DFT (PBEsol) run on VRuSi (space group No. 107) finished: bulk resistivity at room temperature = 24 uOhm cm
r2SCAN-L run on TaO (space group No. 225) finished: V/N = 11 Å³/atom [experiment: volume = 10.50 Å³/atom (diffraction)]
r2SCAN meta-GGA run on NaAu (space group No. 63) finished: calculated density = 9.098 g cm⁻³, mean nearest-neighbor separation = 2.848 Å, lattice parameter along the a axis = 2.848 Å, lattice parameter b = 11.27 Å, c lattice constant = 5.002 Å, mean distance between the sodium site and the 7 closest atoms = 2.960 Å
PBEsol+SOC run on HfAuCuZn (space group No. 216) finished: density of states within about 0.2 eV of the Fermi energy = 0.371 states/eV per atom
DFT-LDA run on Ga₂Te₃ (space group No. 166), on the lattice of In2Te3 (remark: without LO-TO splitting) finished: highest phonon wavenumber at q = 0 (without LO–TO splitting) = 159 1/cm
r2SCAN meta-GGA run on B2 AlPt (space group Pm-3m) finished: calculated E_g = 0.0 eV [experiment: AlPt (P213): band gap = 0 eV (a metal, no gap)]
r2SCAN+SOC run on RuRhPt₂Al₄ (space group No. 99) finished: V/N = 14 Å³/atom
r2SCAN+D3(BJ)+SOC run on In4AlAs5 (space group I-4) (remark: doubtful: it includes the strain energy of another functional's geometry) finished: ΔE_f = -0.4 eV per atom